As measured, TiSb2 (CuAl2-type, I4/mcm) has a bulk modulus of 91 GPa (resonant ultrasound spectroscopy). r²SCAN+rVV10 gives TiSb2 in C2/m, No. 12 a bulk modulus of 80 GPa.